First-principles data

DFT (PBE) predicts that In substituting for Si (next to 2 C) in Si2CGe (Pmm2) (1 in 16) has an a of 3.523 Å, a b of 3.534 Å, a c lattice constant of 5.190 Å, an average distance from the dopant site to its 2 nearest neighbors of 2.289 Å and a relative change in volume per atom of 2.032 %. rev-vdW-DF2 gives the Cu_Ni defect in Ni2SbPS6 (P31m) (25% Cu doping) an a of 5.947 Å, a c lattice constant of 6.214 Å, an average distance from the dopant site to its 6 nearest neighbors of 2.439 Å and a relative change in volume per atom of 0.155 %. PBE+D3(BJ) gives CuSnO2 (P4mm) an a of 3.847 Å, a c lattice constant of 4.136 Å, a ρ_calc of 5.813 g/cm³, an average nearest-neighbour interatomic distance of 2.032 Å and a mean interlayer spacing ⟨d⟩ of 4.136 Å. DFT (PBEsol) gives ordered Mg0.5Cd0.5S0.5Se0.5 (P3m1) an a of 4.162 Å, a c lattice constant of 6.757 Å, a ρ_calc of 4.058 g/cm³, an average nearest-neighbour interatomic distance of 2.522 Å and an average distance from Cd to its 4 nearest neighbors of 2.584 Å. r2SCAN meta-GGA predicts that the S_Cl defect in HCdOCl (P63mc) (site fraction 1/8) has an a of 3.679 Å, a c lattice constant of 10.38 Å, an average distance from the dopant site to its 6 nearest neighbors of 2.716 Å and a relative change in volume per atom of 0.289 %. DFT-LDA predicts that CdHgZnS3 (Imm2) has an a of 3.958 Å, a b of 3.965 Å, a c lattice constant of 17.10 Å, a ρ_calc of 5.874 g/cm³, an average nearest-neighbour interatomic distance of 2.410 Å and a minimum atomic pair distance r_min of 2.324 Å. PBE+D3(BJ) predicts that TaMoS3Te (P3m1) has an a of 3.313 Å and a c lattice constant of 12.33 Å. r2SCAN meta-GGA gives Au2P3 (C2/m) an a of 5.888 Å, a b of 14.44 Å and a c lattice constant of 4.731 Å. As measured, it has a = 5.863, b = 14.439, c = 4.674 Å (X-ray diffraction, on the paper's own axes). DFT (PBEsol) gives Zn substituting for Cu (site 1 of 3) in Cu10Hg2Sb4S13 (I-42m) (1 in 10) an a of 10.24 Å, a c lattice constant of 10.83 Å, an average distance from the dopant site to its 4 nearest neighbors of 2.337 Å and a relative change in volume per atom of 1.215 %. r2SCAN meta-GGA gives ordered HgS0.5Se0.5 (P3m1) an a of 4.284 Å and a c lattice constant of 7.029 Å. DFT (PBEsol) predicts that TiVRuC (P-3m1) has an a of 2.888 Å and a c lattice constant of 12.94 Å. DFT (PBE) gives NbW2Si6 (C2/m) an a of 8.613 Å, a b of 3.245 Å and a c lattice constant of 9.748 Å.